Computed values

formula  symmetry  case  expt.  functional  V/N [Å³ per atom]
orthorhombic LiSbS$_2$  Pmmm, #47  pressure: 4 GPa  -  GGA-PBEsol  20.3
rhombohedral tungsten disulfide  -  -  volume = 17.74 Å³/atom (diffraction)  GFN1-xTB (tight binding)  16.9
CuZn2ScSe4  I-42m  -3% biaxial strain in the (001) plane  -  GGA-PBE  23.6
orthorhombic GeSi$_2$N$_4$  Imma, #74  -1.6% isotropic strain within the (001) plane  -  GFN1-xTB (tight binding)  9.2